Calculated properties

Crystal  Space group  System  measured  Theory  Remark  Result
LaYPt2  Amm2  +1.6% biaxial strain in the (001) plane  -  DFT (LDA)  -  mean density of states in a window of roughly ±0.2 eV centred on EF 0.634 states/eV per atom; average Fermi velocity 4.961 10⁵ m/s; E_strain 4.756 meV atom⁻¹; ⟨σ∥⟩ (tension positive) 2.205 GPa
Co₂MgNdP₂  #164  -  -  DFT-PBEsol  -  magnetic moment 0.6 μ_B/atom
Ga₃Ge₂O₁₄SbSr₃  #150  +3% equibiaxial strain in (0001)  -  DFT-HSE06  -  calculated band-gap energy 4.8 eV
ordered ZnSe₀.₂₅Te₀.₇₅  #123  -  -  DFT-PBEsol  -  calculated band-gap energy 0.0 eV
MnO  Cmc21  -3% biaxial strain in the (001) plane  unstrained MnO (Fm-3m): volume = 10.97 Å³/atom (diffraction)  r2SCAN+rVV10  -  volume per atom 12 A^3/atom
Al₅MoTi₂  #47  -  -  PET-OMAD-S (machine-learned potential)  -  volume per atom 15 A^3/atom
MoSi2-type AlAu₂  -  -  -  DFT-PBEsol  -  volume per atom 16 A^3/atom
MoSi₆W₂  #21  -  -  DFT-HSE06  -  calculated band-gap energy 0.3 eV
R-niobia  -  -3% uniaxial deformation along [001]  unstrained Nb2O5 (N, C2/m): highest zone-centre phonon = 995 cm⁻¹ (298 K)  PET-OMat-S (machine-learned potential)  without LO-TO splitting  ω_max(Γ) 782 cm⁻¹
AgIn₂LaMg₃  #115  -  -  TM  -  mean density of states in a window of roughly ±0.4 eV centred on EF 0.476 states/eV per atom
SrGa2O4  C2  -  -  r2SCAN+D3(BJ)  -  orientationally averaged effective hole mass (harmonic average) 1.313 m_0
CaInP  P3m1  -  -  PBEsol+D3  -  calculated band-gap energy 0.5 eV
Al₂BiGa₂P₂Sb  #25  -  -  DFT (LDA)  doubtful: it includes the strain energy of another functional's geometry  E_form -0.2 eV atom⁻¹
Pb₃Te₅Zn₂  #119  -  -  BLYP  -  volume per atom 44 A^3/atom
Ca₂SrZn  #99  -  -  DFT-HSE06  -  volume per atom 37 A^3/atom
H₆Rb₃Rh  #225  -0.8% uniaxial deformation along [110]  -  MACE-MPA-0 (machine-learned potential)  -  E_strain 0.102 meV atom⁻¹; uniaxial stress (+ tensile, − compressive) -0.258 GPa
PdScSn  #216  -  -  vdW-DF3-opt1  -  mean density of states in a window of roughly ±0.2 eV centred on EF 0.941 states/eV per atom; average Fermi velocity 3.357 10⁵ m/s
C₄Si₃Ti  #38  +2% equibiaxial strain in (001)  -  mBEEF  -  E_strain 9.381 meV atom⁻¹; ⟨σ∥⟩ (tension positive) 6.878 GPa
Br₆Li₂NaP  #148  -  -  r2SCAN+D3(BJ)-ATM  -  lowest zone-centre optic mode frequency (negative when imaginary) 67.65 cm⁻¹; mean high-frequency relative permittivity 4.025; long-wavelength index of refraction (isotropic average) 2.006; double refraction (ne − no) -0.193
Cr₃Hf₂Mn  #166  +1.2% uniaxial deformation along [112̄0]  -  PET-OMat-S (machine-learned potential)  -  lowest zone-centre optic mode frequency (negative when imaginary) 155.8 cm⁻¹
zinc telluride (ZnTe)  #136  -  ZnTe (F-43m): volume = 28.22 Å³/atom (diffraction)  DFT-PBEsol  -  volume per atom 29 A^3/atom
ordered Cs₀.₅Rb₀.₅NaTiO₃  #38  +1.2% uniaxial deformation along [100]  -  r2SCAN+D3(BJ)  -  volume per atom 15 A^3/atom
sodium zinc arsenate (NaZnAsO₄)  #82  +2% uniaxial deformation along [100]  -  DFT-PBEsol  -  volume per atom 14 A^3/atom
Cu₂Sc₃Zn  #123  +1% uniaxial deformation along [110]  -  MACE-MPA-0 (machine-learned potential)  -  volume per atom 18 A^3/atom
In₂S₂Se₂Zn  #1  -  -  PBEsol+D3  -  volume per atom 24 A^3/atom
As₂MoV  #164  constrained to the VMoP₂ lattice  -  SCAN+rVV10  -  mean density of states in a window of roughly ±0.2 eV centred on EF 0.462 states/eV per atom; average Fermi velocity 3.962 10⁵ m/s
CdCu₃S₆Zn₂  #156  -  -  DFT-r2SCAN  -  mean density of states in a window of roughly ±0.4 eV centred on EF 0.530 states/eV per atom
Ba₃MgO₄  #221  -  -  DFT-PBEsol  -  E_form -2.3 eV atom⁻¹
N₂O₃Ti₃  #63  -  -  AM05  -  calculated minimum direct band gap 1.547 eV
FRbSnTe₂  #11  constrained to the RbSnSe₂F lattice  -  DFT-r2SCAN  -  mean nearest-neighbour distance 2.498 Å; average first-shell bond length around the Te site 2.904 Å
aluminum monosulfide (AlS)  #12  -  -  rev-vdW-DF2  -  volume per atom 22 A^3/atom
Rb2ScCl5  P4/mmm  on the lattice of Cs2ScCl5  -  DFT-r2SCAN  -  lowest zone-centre optic mode frequency (negative when imaginary) 16.58 cm⁻¹; mean high-frequency relative permittivity 2.385; long-wavelength index of refraction (isotropic average) 1.544; double refraction (ne − no) 0.044